{"formula": "aluminum antimonide (AlSb)", "sg": "Cm", "case": "relaxed from the Cm phase", "xc": "PET-MAD-S 1.6 (machine-learned potential)", "formation energy [eV atom⁻¹]": 0.12, "experiment": "AlSb (F-43m): formation enthalpy -50.4 kJ/mol, or -0.261 eV per atom"}